{"compound": "TaVAl6", "space_group": "Cmmm", "system": "-1% biaxial strain in the (010) plane", "method": "PBEsol", "density of states within about 0.4 eV of the Fermi level [states/eV per atom]": 0.244, "energy relative to the unstrained cell [meV/atom]": 3.328, "mean in-plane stress, positive in tension [GPa]": -3.559}
{"compound": "carbon dioxide (CO2)", "space_group": "Pnma", "method": "r²SCAN+rVV10", "volume [Å³/atom]": 13.5, "measured": "CO2 (Pa-3): volume = 14.82 Å³/atom (150 K, diffraction)"}
{"compound": "Hf3NiCo2", "space_group": "P-3m1", "method": "PBEsol", "magnetic moment [μB/atom]": 0.07}
{"compound": "Ti3Si4", "space_group": "C2/m", "method": "PBEsol", "calculated band gap [eV]": 0.00}
{"compound": "C14H14F2N2OZn", "space_group": "P-1", "method": "r²SCAN+D3(BJ)-ATM", "formation energy [eV/atom]": -0.32}
{"compound": "Cr2Cu5Ni", "space_group": "I4/mmm", "system": "on the lattice of Cr2Co5Ni", "method": "PBEsol", "calculated band gap [eV]": 0.00}
{"compound": "fcc argon", "space_group": "Fm-3m", "system": "at 4 GPa", "method": "MS1", "electron effective mass [m_e]": 0.49, "measured": "Ar (solid, Fm-3m) at ambient pressure: electron mass = 0.45 m_e (from Wannier series of methyl iodide impurity, impurity absorption spectra)"}
{"compound": "Sr4ZnCdSi4O2S12", "space_group": "P-4", "method": "PBEsol", "volume [Å³/atom]": 22.3}